{"compound": "K2Fe2AlGaH12", "space_group": "C2", "system": "(001) biaxial strain, ε = +3%", "method": "DFT-r2SCAN", "electron effective mass [m_0]": 1.36}
{"compound": "Ir2Ni2Ge3Si", "space_group": "Pm", "method": "DFT-PBEsol", "density of electronic states g(E) within roughly 0.2 eV on either side of the Fermi level [states/eV per atom]": 0.270}
{"compound": "Zr2Pd2InBi", "space_group": "I-42d", "method": "DFT-PBEsol", "formation energy from the elements [eV atom⁻¹]": -0.64}
{"compound": "PbMg7S6Se2", "space_group": "P3m1", "method": "optB88-vdW", "electron effective mass [m_0]": 1.26}
{"compound": "Mg6S2Se3Te", "space_group": "Pm", "method": "DFT-PBEsol", "electron effective mass [m_0]": 0.22}
{"compound": "Cs3RbOI2", "space_group": "Immm", "system": "(001) biaxial strain, ε = -1%", "method": "DFT-r2SCAN", "E_strain [meV/atom]": 0.921, "mean in-plane normal stress in the tension-positive convention [GPa]": -0.289}
{"compound": "InSn3", "space_group": "I-42d", "method": "SevenNet-0 (machine-learned potential)", "V/N [Å3/atom]": 28.8}
{"compound": "NbMo7", "space_group": "P4/mmm", "method": "MS0", "density of electronic states g(E) within roughly 0.2 eV on either side of the Fermi level [states/eV per atom]": 0.507}
{"compound": "BaSrHfS4", "space_group": "Cmmm", "method": "HISS", "remark": "doubtful: it includes the strain energy of another functional's geometry", "E − E(I4mm ordering) [meV/atom]": 0.148}
{"compound": "NaSn2As2", "space_group": "R-3m", "method": "DFT-PBEsol", "a [Å]": 4.004, "c-axis length [Å]": 27.52, "density [g/cc]": 5.351, "avg. NN distance rNN [Å]": 2.764, "smallest first-neighbour distance of tin [Å]": 2.686, "maximum first-shell Sn–neighbour separation r_max [Å]": 2.686, "lab value": "a = 4.004, c = 27.594 Å (trigonal layered, SnAs bilayers, hexagonal setting, powder XRD)"}
{"compound": "Co2Pt", "space_group": "P-3m1", "method": "DFT-PBEsol", "formation energy from the elements [eV atom⁻¹]": 0.02}
{"compound": "In7Te10", "space_group": "R32", "system": "at 4.5 GPa", "method": "DFT-HSE06", "calculated smallest direct gap [eV]": 1.694}
{"compound": "LaCoPtSi2", "space_group": "P4/nmm", "system": "ferromagnetically ordered", "method": "DFT-r2SCAN", "formation energy from the elements [eV atom⁻¹]": -0.91}
{"compound": "LiNbIrAl", "space_group": "F-43m", "method": "vdW-DF-C09", "min. optical phonon freq. at Γ (imag. as negative) [cm-1]": 196.4}
{"compound": "ordered PbSe0.8Te0.2", "space_group": "P3m1", "method": "DFT-r2SCAN", "electron effective mass [m_0]": 0.24}
{"compound": "NbVB2", "space_group": "P-1", "method": "rVV10", "remark": "doubtful: it includes the strain energy of another functional's geometry", "formation energy from the elements [eV atom⁻¹]": -0.67}